DFT results

* hexagonal Sc2Al in P6_3/mmc, #194: BEEF-vdW atomic volume 21 Å³ per atom
* tetragonal Tl4PbTe3 in I4/mcm, #140: RPBE atomic volume 37 Å³ per atom [expt.: volume = 31.96 Å³/atom (diffraction)]
* CrB-type ZrNi: PBE atomic volume 17 Å³ per atom [expt.: volume = 16.65 Å³/atom (diffraction)]
* γ-Ag2WO4 in Fd-3m: BLYP atomic volume 16 Å³ per atom
* B33 HfPt: PBE atomic volume 19 Å³ per atom [expt.: HfPt (Pm-3m): volume = 16.85 Å³/atom (diffraction)]
* rhombohedral boron carbide: revPBE+D3 atomic volume 7 Å³ per atom
* alpha-Li2IrO3 in C2/m: revPBE+D3 atomic volume 9 Å³ per atom
* α-dibismuth trimolybdenum dodecaoxide: AM05 atomic volume 14 Å³ per atom [expt.: volume = 13.99 Å³/atom (diffraction)]
* Mn5Si3-type Y5Si3: HSE06+D3 atomic volume 23 Å³ per atom
* B1 lanthanum phosphide: MS2 atomic volume 27 Å³ per atom [expt.: volume = 27.18 Å³/atom (diffraction)]
* gadolinium gallium garnet (Gd3Ga5O12): r2SCAN atomic volume 12 Å³ per atom [expt.: volume = 11.87 Å³/atom (diffraction)]
* ErPO4 in I41/amd: HSE06 atomic volume 12 Å³ per atom [expt.: volume = 11.73 Å³/atom (diffraction)]
* monoclinic NaV2O4 in C2/c, #15: revPBE atomic volume 12 Å³ per atom [expt.: volume = 11.58 Å³/atom (293 K, diffraction)]
* cubic ruthenium diselenide: rev-vdW-DF2 atomic volume 18 Å³ per atom [expt.: volume = 17.42 Å³/atom (diffraction)]
* MgCu2-type TmPt2: r²SCANh atomic volume 18 Å³ per atom [expt.: volume = 17.97 Å³/atom (diffraction)]
* orthorhombic Ag5SbS4 in Cmc2_1, #36: HSE06 atomic volume 22 Å³ per atom [expt.: volume = 20.80 Å³/atom (diffraction)]
* Ni3Sn-type Mg3Cd: revPBE atomic volume 23 Å³ per atom
* CeTe3 in Cmcm: optB86b-vdW atomic volume 31 Å³ per atom [expt.: CeTe3 (Ama2): volume = 31.13 Å³/atom (diffraction)]
* tetragonal iron trigallide in P4_2/mnm, #136: MACE-MPA-0 (a learned potential that was trained on PBE), at its own relaxed structure and not DFT's atomic volume 16 Å³ per atom [expt.: volume = 16.12 Å³/atom (diffraction)]
* cubic neodymium mononitride in Fm-3m, #225: optB88-vdW atomic volume 17 Å³ per atom [expt.: volume = 17.18 Å³/atom (diffraction)]
* monoclinic K6Yb3P5S20 in C2/c, #15: BLYP atomic volume 32 Å³ per atom
* monoclinic sodium hexatitanate in C2/m, #12: SCAN atomic volume 12 Å³ per atom [expt.: volume = 12.20 Å³/atom (diffraction)]
* alpha-GeSe in Pnma: MS2 atomic volume 23 Å³ per atom [expt.: volume = 22.57 Å³/atom (diffraction)]
* defect chalcopyrite mercury gallium selenide in I-4, #82: HSE06 atomic volume 26 Å³ per atom
* trigonal titanium dibromide in P-3m1, #164: r²SCAN+D3 atomic volume 26 Å³ per atom
* rock-salt germanium monotelluride: r²SCAN+D4 atomic volume 26 Å³ per atom [expt.: volume = 27.16 Å³/atom (diffraction)]
* orthorhombic LuCoC2 in Amm2, #38: optB86b-vdW atomic volume 11 Å³ per atom
* Cs2W3O9(TeO3) in P63: SCAN atomic volume 16 Å³ per atom [expt.: volume = 16.03 Å³/atom (296 K, diffraction)]
* tetragonal lithium hydroxide in P4/nmm, #129: PET-OMATPES (a learned potential that was trained on r²SCAN), at its own relaxed structure and not DFT's atomic volume 8 Å³ per atom [expt.: volume = 9.08 Å³/atom (diffraction)]
* tetragonal RbPb2Br5 in I4/mcm, #140: vdW-DF-cx atomic volume 32 Å³ per atom [expt.: volume = 32.05 Å³/atom (diffraction)]
* B2 RhGa in Pm-3m: r²SCAN-L atomic volume 14 Å³ per atom [expt.: volume = 13.55 Å³/atom (diffraction)]
* full-Heusler Ni2HfSn in Fm-3m, #225: AM05 atomic volume 15 Å³ per atom [expt.: volume = 15.19 Å³/atom (diffraction)]